When MgPbO3 (R3c, #161) is calculated with PBEsol, the D_calc is 7.661 g cm⁻³, the mean nearest-neighbour distance is 2.076 Å, the a-axis lattice constant is 5.407 Å, the c is 14.36 Å and the average distance from the Pb site to its 6 nearest neighbors is 2.207 Å.

When InGaO3 (C2/m, #12) is calculated with rSCAN, the electron band mass is 0.21 mₑ.

When α-PbO2-type SnO2 (Pbcn, #60) is calculated with GLLB-SC, the theoretical band-gap energy is 3.42 eV. Experiment gives SnO2 (Pbcn) a band gap of 3.74 eV (film, optical transmission).

We ran PBE on ordered AlAs0.5Sb0.5 (P-4m2, #115) and found that its electron band mass is 0.11 mₑ.

We ran PBEsol on SrMgHfZrO6 (Pmm2, #25) (at 4 GPa) and found that its distance from Mg to its farthest first-shell neighbor is 2.076 Å and its dilatation ΔV/V is -2.754 %.

We ran PBEsol on Si2CGe (Cm, #8) ((010) biaxial strain, ε_∥ = +2.4%, ε_⊥ = 0) (remark: doubtful) and found that its E(ε) − E(0) is 15.10 meV per atom.

When ordered Ga0.75Al0.25As (Amm2, #38) (under +6.75% shear between [100] and [010]) is calculated with GW (G₀W₀@PBE), the theoretical band-gap energy is 1.21 eV. In the lab, Ga0.75Al0.25As (alloy, F-43m) shows a band gap of 1.81 eV (film, 300 K, direct, reflectivity).

We ran MACE-MPA-0 (machine-learned potential) on Cd2Hg2Se3Te (Pm, #6) (under +6.75% shear between [100] and [001]) and found that its E(ε) − E(0) is 5.275 meV per atom and its tangential stress is 0.773 GPa.